Ti4InTe8 [R-3m] was studied in r²SCAN+rVV10, where its volume equals 29.7 A^3/atom.
Within r2SCAN meta-GGA, SrPt2Ge2 [I4/mmm] is found to have a volume of 19.9 A^3/atom.
Mn2ZnCuBa2F14 [C2/c] was studied in r²SCAN+U, where its volume equals 13.1 A^3/atom.
Mg2Na2O3 [P21/c] was studied in r2SCAN meta-GGA, where its volume equals 12.8 A^3/atom.
Within r2SCAN meta-GGA, La3RhGa3Ge2 [P-62m] is found to have a volume of 22.5 A^3/atom.
In3YCa2 [P4/mmm] was studied in r2SCAN meta-GGA, where its volume equals 27.6 A^3/atom.
Within r²SCAN+rVV10, InLiCsBr3 [P21/m] is found to have a volume of 38.1 A^3/atom.
Within r2SCAN meta-GGA, TaU2S6 [P21/c] is found to have a volume of 21.8 A^3/atom.
silver(I) hexafluoroantimonate [P-31c] was studied in r2SCAN meta-GGA, where its volume equals 15.9 A^3/atom. When AgSbF6 (Ia-3) is measured, the volume is 14.93 Å³/atom (diffraction).
Within r²SCAN+rVV10, C2H8N4O6Zn [P-1] is found to have a volume of 9.1 A^3/atom. Experiment gives it a volume of 9.72 Å³/atom (293 K, diffraction).
Within r2SCAN meta-GGA, Ir3Mg2Ge [R-3m] is found to have a volume of 16.1 A^3/atom.
Within r²SCAN+rVV10, InHoBa3S6 [R-3c] is found to have a volume of 26.3 A^3/atom.
SnIn6Ca [P4/mmm] was studied in r2SCAN meta-GGA, where its volume equals 26.5 A^3/atom.
V3Ru4Ge [R-3m] was studied in r2SCAN meta-GGA, where its volume equals 13.4 A^3/atom.
Within r²SCAN+rVV10, ordered Cs0.5Rb1.5S [P-4m2] is found to have a volume of 39.7 A^3/atom.
Within r²SCAN+rVV10, C18H10Cd2N4O12 [C2/m] is found to have a volume of 10.3 A^3/atom. As measured, it has a volume of 10.63 Å³/atom (295 K, diffraction).
Within r2SCAN meta-GGA, Ce2GdPt3Pb3 [Amm2] is found to have a volume of 23.9 A^3/atom.
Within r2SCAN meta-GGA, LaMg4Ni2 [P42/mnm] is found to have a volume of 20.0 A^3/atom.
CaPt3Al6 [P21/m] was studied in r2SCAN meta-GGA, where its volume equals 17.5 A^3/atom.
NpPaAc2N6 [P21/c] was studied in r2SCAN meta-GGA, where its volume equals 15.9 A^3/atom.
MgY2S4 [Cmc21] was studied in r2SCAN meta-GGA, where its volume equals 21.7 A^3/atom.
Within r²SCAN+U, CrGaCuO4 [P4122] is found to have a volume of 10.2 A^3/atom.
InCd2CsCl6 [Cmcm] was studied in r²SCAN+rVV10, where its volume equals 27.0 A^3/atom.
Al3Au2IrZr3 [P-62m] was studied in r2SCAN meta-GGA, where its volume equals 18.1 A^3/atom.